{"formula": "TaPd2", "sg": "Immm", "measured": "volume = 15.36 Å³/atom (diffraction)", "xc": "DFT-r2SCAN", "volume [Å³ per atom]": 15.5}
{"formula": "LiHTeO4", "sg": "Pc", "xc": "r2SCAN+rVV10", "volume [Å³ per atom]": 10.6}
{"formula": "K12Cd5BeTe11", "sg": "P1", "xc": "r2SCAN+rVV10", "volume [Å³ per atom]": 37.3}
{"formula": "Rb2Ba22Si8O39", "sg": "P2/m", "xc": "DFT-r2SCAN", "volume [Å³ per atom]": 16.9}